BaPdSi3 (I4mm) by r2SCAN meta-GGA => volume 19.9 Å³/atom
Li3BiS3 (P-31m) by r2SCAN meta-GGA => volume 20.1 Å³/atom
ferroelectric perovskite CdTiO3 (Pna21), (010) surface plane by r2SCAN meta-GGA => surface energy 1.00 J/m2
CaCuAs (P63/mmc) by strained cells' stresses (r2SCAN) => longitudinal modulus, as AMSET was given it 137 GPa
RhTi3S6 (R-3) by r2SCAN meta-GGA => formation energy -1.40 eV/atom
Ca5CuPb3 (P63/mcm), (10-12) surface by r2SCAN meta-GGA => surface energy 0.60 J/m2
GaAl2N3 (Cmc21) by DD-r2SCANH with spin-orbit coupling => calculated band gap 5.63 eV; vs observed: GaAl2N3 (alloy, P63mc): band gap = 4.87 eV (film, optical transmittance and reflectance)
Laves phase KBi2 by DFT (PBEsol) => phonon-limited resistivity at 300 K along the best direction 26.85 μΩ cm, ratio of the highest to the lowest resistivity by direction 1.00, phonon-limited resistivity at 77 K by Ziman's formula 6.38 μΩ cm, rise of the phonon-limited resistivity with temperature at 300 K 0.337 % per K, Drude lifetime of the electrons at 300 K 4.4 fs, plasma energy in PBEsol 6.40 eV
AgPtO2 (P2/m) by HSE06 hybrid DFT => calculated band gap 1.77 eV
L13 Pt3Cu by r2SCAN meta-GGA => root-mean-square Fermi velocity 6.40 10⁵ m/s, plasma frequency along a 7.24 eV, plasma frequency along b 6.82 eV, plasma frequency along c 8.10 eV
Ba5Nb4O15 (P-3m1) by HSE06 hybrid DFT => calculated band gap 4.13 eV; vs observed: band gap = 3.78 eV (powder, diffuse reflectance)
double perovskite Ca3WO6, (11-3) surface plane by r2SCAN meta-GGA => surface energy 1.18 J/m2